When In2Te (space group P4/nmm) (wavelength: 800, thickness: 10) is calculated with PBEsol, the metric chroma (C*) is 1, the flat-surface absorptance averaged over the solar spectrum is 32 %, the visible light transmittance of a film 10 nm thick is 12 %, the spectral width of the hyperbolic region is 0.00 eV and the ΔR between polarizations at 800 nm is 0 points.
We ran r2SCAN on B2F4H4Li2 (space group P-4) and found that its calculated energy band gap is 7.58 eV.
When BiO6ScSr2 (space group R-3) is calculated with r2SCAN, the mass per unit volume is 6.30 g cm⁻³, the energy above the convex hull of competing phases is 7 meV per atom and the E_coh is 5.36 eV atom⁻¹.
We ran r2SCAN on LiO4VZn (space group R3) and found that its mass per unit volume is 3.43 g cm⁻³, its energy above the convex hull of competing phases is -20 meV per atom and its E_coh is 5.05 eV atom⁻¹. Experimentally, LiO4VZn (spinel, Fd-3m) has a density of 4.34 g/cm³ (high-pressure spinel form, X-ray density).
When Br3NaNb2O4 (space group Cmm2) is calculated with r2SCAN, at 0 K, by one route, the spontaneous polarization P_s is 28.4 μC/cm².
We ran HSE06 on F6KLiZr (space group F-43m) and found that its calculated energy band gap is 9.08 eV.
When Ni2Sc2Se3 (space group Imm2) is calculated with r2SCAN, the ion-clamped dielectric constant is 12.34, the wavenumber of the softest optical phonon is 102 cm^-1, the highest Γ-point phonon frequency including LO–TO splitting is 294 cm^-1, the refractive index for light polarised along the slowest principal axis is 3.60 and the mean Born dynamical charge on Ni is -1.31 e.
When cubic AgCl6Rb2Sb is calculated with r2SCAN+rVV10, averaged at 300 K, the avg. m_h* is 0.40 mₑ.
When Ga2Ir2LaRh (space group Cmmm) is calculated with r2SCAN, the formation energy is -0.80 eV atom⁻¹.
When CaIr3B4 (space group P63/m) is calculated with PBEsol, the smallest principal plasma frequency is 1.28 eV, the max. eigenvalue of the ω_p tensor is 3.75 eV, the root mean square Fermi velocity is 2.88 10⁵ m/s, the ρλ product is 27.7 10⁻¹⁶ Ω m², the minimum ρλ over the transport axes is 11.9 10⁻¹⁶ Ω m² and the ρλ along the worst axis is 81.9 10⁻¹⁶ Ω m².
We ran r2SCAN on Bi2O2Se (space group P-3) and found that its ion-clamped dielectric constant is 9.10, its lowest zone-centre optical mode frequency is 37 cm^-1, its highest Γ-point phonon frequency including LO–TO splitting is 540 cm^-1 and its average polar-mode frequency ⟨ω⟩ is 43 cm^-1. Measurements on Bi2O2Se (I4/mmm) find an electronic permittivity of 13.3 (single crystal, in the basal plane, infrared reflectivity fit).
We ran r2SCAN on SrSc3P3 (space group Pmma) and found that its total magnetic moment per atom is 0.00 μB/atom.
When RbS4Ta2 (space group Pmm2) is calculated with r2SCAN, the formation energy is -1.39 eV atom⁻¹.
We ran r2SCAN on BaBrCl (space group F-43m) and found that its ion-clamped dielectric constant is 2.96.
We ran r2SCAN on CaCeIr3Li (space group R3m) and found that its formation energy is -0.54 eV atom⁻¹.
When L12 LaPb3 (space group Pm-3m) is calculated with r2SCAN, the mean atomic volume is 30.3 Å3/atom. When it is measured, the volume is 30.16 Å³/atom (diffraction).